First-principles data

Q: What does r2SCAN meta-GGA give for half-Heusler YPdSb (F-43m) (elements: metals) (remark: another defect is cheaper)?
A: The formation energy E_f of the most favorable swap defect between two different elements is 6.74 eV.

Task: estimate the r2SCAN+rVV10 result for T2-MgAl2C2.
Answer: volume per atom 11.3 Å^3/atom
In experiments on it, the volume is 11.49 Å³/atom (298 K, diffraction).

Q: What does RPBE give for the (0001) surface of Li2CuP (P63/mmc) (slab: large)?
A: The ΔE_H (RPBE) is 0.57 eV, the ΔE_CO* (RPBE) is -0.27 eV and the energy of adsorption of H minus that of CO using the Hammer–Hansen–Nørskov revised PBE (RPBE) functional is 0.84 eV.

Q: What does r2SCAN meta-GGA give for the (100) surface of AuIn (Fm-3m)?
A: The work function is 4.34 eV.

Task: estimate the r2SCAN+rVV10 result for AgSc(CO3)2 (R-3).
Answer: volume per atom 11.2 Å^3/atom

Q: What does r2SCAN meta-GGA give for Cs2NaGdH2F4 (No. 164)?
A: The density is 4.55 g cm⁻³, the decomposition energy ΔEd (compound minus competing phases) is 38 meV atom⁻¹ and the cohesive energy Ec is 3.95 eV atom⁻¹.

Task: estimate the r2SCAN+rVV10 result for CsHf2Te4 (cesium hafnium telluride) (No. 10).
Answer: magnetic moment 0.00 Bohr magnetons per atom

Q: What does r2SCAN meta-GGA give for Co3Ni2Pd (C2/m)?
A: The magnetic moment is 1.24 Bohr magnetons per atom.

Task: estimate the the study of adsorption in the RPA (on RPBE's orbitals and r2SCAN+rVV10's structures) result for the (100) surface of RhSiTe (P21/c) (sites: 1).
Answer: RPA adsorption energy of CO -0.96 eV

Task: estimate the HSEsol result for Sc17GaTe9S18 (No. 44).
Answer: E_form -1.82 eV atom⁻¹

Task: estimate the r2SCAN meta-GGA result for a (001)-oriented intermetallic TaBe surface (No. 63).
Answer: work function 4.08 eV

Q: What does r2SCAN meta-GGA give for a (100)-oriented intermetallic NiGaSn surface (No. 129) (spin polarisation off)?
A: The γ_surf is 0.85 J/m².

Task: estimate the r2SCAN meta-GGA result for a (310)-oriented NbSiO4 surface (No. 141).
Answer: γ_surf 1.04 J/m²

Q: What does r2SCAN meta-GGA give for Ti6In2Al2N3 (titanium indium aluminum nitride) (No. 166)?
A: The K0 is 146 GPa.

Q: What does HSE06 hybrid DFT give for Zn2Mo3O8 (P63mc) (no spin)?
A: The volume per atom is 10.9 Å^3/atom.
Measurements on Zn2Mo3O8 (P63mc) find a volume of 11.03 Å³/atom (293 K, diffraction).

Q: What does r2SCAN+rVV10 give for intermetallic Ti2Pt2PbSn (No. 115)?
A: The magnetic moment is 0.00 Bohr magnetons per atom.